{"formula": "monoclinic Ag2CdSiSe3S", "sg": "Cm, no. 8", "xc": "HSE06", "theoretical direct gap E_g^dir [eV]": 1.59, "theoretical fundamental gap including spin–orbit effects [eV]": 1.47}
{"formula": "cubic ScCu4Sn", "sg": "F-43m, no. 216", "xc": "r2SCAN", "volumetric mass density [g/cm^3]": 7.95, "ΔE vs. competing phases [meV per atom]": 98, "cohesive energy per atom [eV/atom]": 4.02, "DOS(E_F) [per eV per atom]": 0.64}
{"formula": "tetragonal MgAl2S4 (magnesium thioaluminate)", "sg": "I-4, no. 82", "xc": "r2SCAN", "volumetric mass density [g/cm^3]": 2.21, "ΔE vs. competing phases [meV per atom]": 7, "cohesive energy per atom [eV/atom]": 4.35}
{"formula": "Tb5GeSi2", "sg": "I4/mcm", "case": "no spin", "xc": "r2SCAN", "E_form [eV/atom]": -0.78}
{"formula": "wolframite-type GaTaO4", "sg": "P2/c", "case": "(010) surface", "xc": "r2SCAN", "surface energy γ [J m⁻²]": 0.91}
{"formula": "hexagonal GdPdZn", "sg": "P-62m, no. 189", "xc": "r2SCAN", "volumetric mass density [g/cm^3]": 9.18, "ΔE vs. competing phases [meV per atom]": 11, "cohesive energy per atom [eV/atom]": 3.91, "DOS(E_F) [per eV per atom]": 0.67}
{"formula": "monoclinic BaAs2", "sg": "Pc, no. 7", "xc": "DD-r²SCANH with spin-orbit coupling", "theoretical band gap [eV]": 0.85}
{"formula": "orthorhombic In2AlN3", "sg": "Cmc21, no. 36", "xc": "HSE06", "theoretical direct gap E_g^dir [eV]": 2.06, "theoretical fundamental gap including spin–orbit effects [eV]": 2.06}
{"formula": "MgMnTe4", "sg": "P21/c", "xc": "r2SCAN", "modulus of rigidity [GPa]": 26, "Young's modulus [GPa]": 65}
{"formula": "orthorhombic K2LiFeO3", "sg": "Cmme, no. 67", "xc": "HSE06", "theoretical direct gap E_g^dir [eV]": 4.50}
{"formula": "hexagonal KGdZn2Ge2", "sg": "P63/mmc, no. 194", "case": "(0001) face", "xc": "r2SCAN", "surface energy γ [J m⁻²]": 0.47}
{"formula": "orthorhombic Cs2ZnTe2", "sg": "Ibam, no. 72", "xc": "r²SCAN+rVV10", "modulus of rigidity [GPa]": 5, "Young's modulus [GPa]": 13}
{"formula": "rhombohedral Tl2NiMn2O6", "sg": "R-3, no. 148", "xc": "HSE06", "theoretical direct gap E_g^dir [eV]": 3.39, "volumetric mass density [g/cm^3]": 5.64, "ΔE vs. competing phases [meV per atom]": -36}
{"formula": "zinc-blende InAs", "sg": "F-43m", "xc": "r²SCAN+rVV10", "theoretical band gap [eV]": 0.11, "observed": "band gap 0.36 eV"}
{"formula": "tetragonal AlAsO4 (aluminum arsenate)", "sg": "I41md, no. 109", "case": "(110) face", "xc": "r2SCAN", "surface energy γ [J m⁻²]": 1.09}
{"formula": "calcium-ferrite-type CaGa2O4", "xc": "r2SCAN", "compression modulus [GPa]": 190}
{"formula": "tetragonal Ag2MgSiSe4", "sg": "I-42m, no. 121", "xc": "r²SCAN+rVV10", "E_form [eV/atom]": -0.57}
{"formula": "AgGaO2", "sg": "Pna21", "case": "(210) surface", "xc": "r2SCAN", "surface energy γ [J m⁻²]": 1.02}
{"formula": "CsCl-type IrAl", "xc": "r2SCAN", "volume per atom [Å³/atom]": 13.4}
{"formula": "ZnO (zinc oxide)", "xc": "AFQMC on cohesion (with the RPA's size correction)", "AFQMC atomization energy per atom [eV/atom]": 3.80, "correlation fraction of the cohesive energy (E_coh^corr/E_coh) [%]": 40.1, "observed": "cohesive energy 3.8 eV per atom (heat of atomization, solid oxide)"}
{"formula": "tetragonal SrZnAsF", "sg": "P4/nmm, no. 129", "xc": "HSE06", "theoretical direct gap E_g^dir [eV]": 1.51}
{"formula": "tetragonal Fe3Rh4Ga", "sg": "P4/mmm, no. 123", "xc": "r2SCAN", "modulus of rigidity [GPa]": 86, "Young's modulus [GPa]": 228}
{"formula": "HfTa3Si2", "sg": "Fmm2", "xc": "r2SCAN", "compression modulus [GPa]": 206}
{"formula": "red zinc diphosphide", "case": "(001) face", "xc": "r2SCAN", "ionization potential [eV]": 5.16}
{"formula": "chalcopyrite BeGeP2", "xc": "r2SCAN", "modulus of rigidity [GPa]": 71, "Young's modulus [GPa]": 169}
{"formula": "orthorhombic gallium ferrite", "xc": "r2SCAN", "maximum local magnetic moment [μB]": 3.73, "volume magnetization μ_0M [T]": 0.00, "energy gain of the FM state over the most stable alternative spin configuration [meV per magnetic atom]": -246, "observed": "ordered moment 4.5 μB (Pc2_1n, for Fe, Fe2 site), saturation moment per atom 0.09 μB (orthorhombic Pc2_1n, ceramic, 5 K, vibrating sample magnetometry)"}
{"formula": "rhombohedral Zr2Nb2C3", "sg": "R-3m, no. 166", "case": "(10-14) face", "xc": "r2SCAN", "electron work function [eV]": 3.26}
{"formula": "triclinic (CH6N3)(C3H2O5N5)·H2O", "sg": "P-1, no. 2", "xc": "r²SCAN+rVV10", "theoretical band gap [eV]": 2.10}
{"formula": "tetragonal Zr6PdZn", "sg": "I4/mmm, no. 139", "xc": "r2SCAN", "volume per atom [Å³/atom]": 20.9}
{"formula": "trigonal AlSiCN", "sg": "P3m1, no. 156", "xc": "derived from diffusion Monte Carlo on cohesion (with LDA's fixed nodes) and from the RPA on formation and cohesion (on r²SCAN's orbitals)", "amount by which the random phase approximation underestimates the cohesive energy [eV/atom]": 0.30}
{"formula": "trigonal Sr2Bi2Se5", "sg": "P-3m1, no. 164", "xc": "r²SCAN+rVV10", "volumetric mass density [g/cm^3]": 6.15, "ΔE vs. competing phases [meV per atom]": 36, "cohesive energy per atom [eV/atom]": 3.77}
{"formula": "cubic Ti6PtGa", "sg": "Pm-3, no. 200", "case": "(210) face", "xc": "r2SCAN", "surface energy γ [J m⁻²]": 2.00}